First-principles data

crystal, space group, system, method, remark, result, expt.
InS, P6₃/mmc, "freestanding sheet, 1 layer", HSE06@PBE, -, E_vac − E_CBM 4.30 eV, -
Pb₆S₅Se, P2/m, "Ge dopant on a Pb site (site 1 of 4), 1 in 12", HSE06@PBE, -, calculated maximum bandgap in the neighbourhood of the Fermi energy 0.842 eV; calculated electronic gap between occupied and empty levels 0.842 eV, -
Ge₄SSe₃, R3m, -, rev-vdW-DF2, -, formation energy -0.28 eV/atom, -
α-Cl₃Ti, -, "freestanding sheet, 2 layers", rev-vdW-DF2, -, work function 5.37 eV, -
CHf, P6₃/mmc, "Al dopant on a Hf site, 1 in 16", DFT (PBE), -, a-axis lattice constant 3.846 Å; cell length c 4.630 Å; mean dopant-site bond length (CN = 5) 2.248 Å; ΔV_atom/V_atom -1.050 %, -
Hf3CN2, Immm, -, SCAN, doubtful: it includes the strain energy of another functional's geometry, formation energy -1.75 eV/atom, -
GeO₄Zr, Cmmm, -, DFT-LDA, -, cell volume per atom 10.9 Å3/atom, GeO4Zr (I41/a): volume = 10.41 Å³/atom (diffraction)
Mo₂NbS₈W, Pmm2, "neutral S antisite on the Mo site (site 1 of 2), 24-atom cell", PBE+D3(BJ), -, density of states N(E) averaged over approximately EF ± 0.4 eV 0.382 states/eV per atom, -
BrNTi₂, P6̄m2, -, DFT (PBE), -, a-axis lattice constant 3.084 Å; cell length c 6.681 Å; theoretical density 5.724 g/cm³; average nearest-neighbor distance ⟨dNN⟩ 2.326 Å; minimum atomic pair distance r_min 2.195 Å, -
m-O₂Zr(001) slab, -, 5.3 Å film, DFT-LDA, doubtful: it includes the strain energy of another functional's geometry, surface energy per unit area 1.56 J/m^2, "O2Zr (monoclinic, P21/c): mean surface energy = 2.9 J/m² (surface enthalpy, hydrated surface, averaged over facets, calorimetry on nanoparticles)"
Co₂GeSi, P2₁, -, DFT (r2SCAN), -, formation energy -0.26 eV/atom, -
SeTeW, P6₃mc, "freestanding sheet, 3 layers", DFT (r2SCAN), doubtful, E_vac − E_CBM 5.25 eV, -